Simulation summary

monoclinic calcium peroxide (CaO2) in C2/c, gap: G0W0; the Bethe-Salpeter equation (on r2SCAN's bands, from G0W0's gap); calculated energy of the lowest optically active exciton (with Eg from G0W0): 6.16 eV
hexagonal CaLa3Si8 in P6/mmm; DFT (PBEsol); net magnetization: 0.0 μB per atom
Zr3SnO8 in P2; hybrid DFT (HSE06); calculated band-gap energy: 5.2 eV
CuPt-ordered InGaP2 in R3m; hybrid DFT (HSE06); formation energy: -0.4 eV per atom
cubic Au3TaTe4 in P-43m, (110)-oriented surface; r2SCAN+rVV10; surface energy: 0.6 J/m2
orthorhombic CsNaLi2Lu2O5 in Cmcm; hybrid DFT (HSE06); net magnetization: 0.0 μB per atom
hexagonal manganese tetraboride (MnB4) in P63/mmc; DFT (r2SCAN); volume: 7 Å3/atom [observed: MnB4 (C2/m): volume 7.33 Å³/atom (diffraction)]
tetragonal CuPdO2 in I4122, temperature: 400; Boltzmann equation in r2SCAN+U (remark: without scattering by spins); average lattice thermal conductivity at 400 K from the Boltzmann transport equation with r2SCAN+U: 41.68 W m⁻¹ K⁻¹; smallest principal value of the lattice thermal conductivity tensor at 400 K from the Boltzmann transport equation with r²SCAN+U: 40.28 W m⁻¹ K⁻¹; κL,max/κL,min at 400 K from the r²SCAN+U phonon BTE: 1.05
ZnBe26O27 in F-43m; DFT (r2SCAN); volume: 7 Å3/atom
hexagonal Ti2Ta2PtC3 in P63/mmc; DFT (r2SCAN); shear modulus μ: 134 GPa; Young's modulus (Y): 344 GPa
orthorhombic Ba3IrBi in Cmcm; r2SCAN+rVV10; formation energy: -0.6 eV per atom
trigonal Hf3MoAl2 in P-3m1, (11-20)-oriented surface; DFT (r2SCAN); E_vac − EF: 4.4 eV
orthorhombic KNaLiP7 in Pbca; hybrid DFT (HSE06); calculated band-gap energy: 2.8 eV
ferrotapiolite (iron(II) tantalate); r2SCAN+U (remark: without LO-TO splitting); highest-frequency Γ mode without LO–TO splitting: 890 cm-1
orthorhombic In3AsP2 in Imm2, wavelength: 670, thickness: 2000, diameter: 20, bias: 3, gap: HSE06, bands: semilocal, shift: 0.55; AMSET (on r2SCAN's bands) (remark: with an input set by hand); electron mobility in the photodiode: 4984.4 cm²/Vs; μh (photodiode): 168.3 cm²/Vs
monoclinic Sb2OSeS in C2/m; HSE06+D3; volume: 21 Å3/atom
hexagonal BaMgMo3O8 in P63mc, (10-10)-oriented surface; DFT (r2SCAN); valence band maximum below the vacuum level: 5.2 eV
Ti5ON4 in C2/m; isotropic Eliashberg theory in r2SCAN; Tc (isotropic Migdal–Eliashberg): 13.3 K
rhombohedral Tl2HfMo3O12 in R32; r2SCAN+U; calculated band-gap energy: 3.1 eV
orthorhombic NiPt3O6 in Pbam; r2SCAN+U; shear modulus μ: 77 GPa; Young's modulus (Y): 208 GPa
Sn4GeSiSe3S5 in P1; r2SCAN+rVV10; net magnetization: 0.0 μB per atom
MgAs2 in P41212; r2SCAN+rVV10; density: 3.63 g/cm³; signed distance to the hull of all other phases (positive above): 92 meV/atom; cohesive energy per atom: 3.02 eV per atom
orthorhombic CdZnSb4 in F222; hybrid DFT (HSE06); calculated band-gap energy: 0.3 eV
monoclinic K3Y2ScS6 in C2/m; DFT (r2SCAN); volume: 25 Å3/atom
MgFeAlO4 in Imma, double counting: following, kelvin: 600; r2SCAN+DMFT at 600 K; smaller of the magnetic-ion shares of the valence and conduction band edge states in DMFT, taken as 0 when no gap exists or a wide band sets it: 44 %
tetragonal BeGeN2 in P-42c; DFT (r2SCAN); density: 4.95 g/cm³; signed distance to the hull of all other phases (positive above): 6 meV/atom; cohesive energy per atom: 5.07 eV per atom
tetragonal Mg2Ga4Al in I4/mmm, (101)-oriented surface; DFT (r2SCAN); surface energy: 0.8 J/m2
triclinic Be12GeB6 in P1; DFT (r2SCAN); lowest plasma energy ħω_p over all polarisations: 4.85 eV; second-largest principal plasma energy ħω_p as a fraction of the largest: 0.95; solar absorptivity of a planar surface: 44 %; visible light transmission (VLT) at 10 nm film thickness: 85 %; plasmonic figure of merit −ε′/ε″ at 633 nm: 1.57; optical reflectance for 633 nm light: 64 %
Rh4Zn3Al in Im-3m, spin-orbit: if heavy; phonons alone in r2SCAN, at 300 K; phonon contribution to the electrical resistivity at 300 K at the r2SCAN level, with any spin-orbit coupling (SOC) correction included: 4.66 μΩ-cm; conduction-electron mean free path at 300 K calculated with r2SCAN plus any correction for spin-orbit interaction: 21.3 nm
orthorhombic NaAl3(N3)N3 in Pmn21; r2SCAN+rVV10; calculated band-gap energy: 3.1 eV
tetragonal KMn2Bi2 in I4/mmm; r2SCAN+rVV10; volume: 29 Å3/atom
trigonal Cd5P2I4 in P31m; r2SCAN+rVV10; net magnetization: 0.0 μB per atom